First-principles data

Cd3ZnSe4 in R3m by r2SCAN+SOC => theoretical bandgap energy 0.97 eV
NaAlSe2 in C2, -1.2% uniaxial strain along [010] by PBEsol => average volume per atom 36.4 Å³/atom [lab value: unstrained NaAlSe2 (C2/c): volume = 24.88 Å³/atom (diffraction)]
cubic Nb6NiPt in Pm-3 by HSE06 => VRH Poisson's ratio 0.301, longitudinal wave speed cL in a polycrystal 5.810 km s⁻¹, shear sound speed (polycrystalline) 3.099 km s⁻¹, Debye temperature from elastic constants 403.7 K
trigonal Ge2S3Se in P-3m1 by rVV10 => theoretical lowest direct band-gap energy E_dir 0.310 eV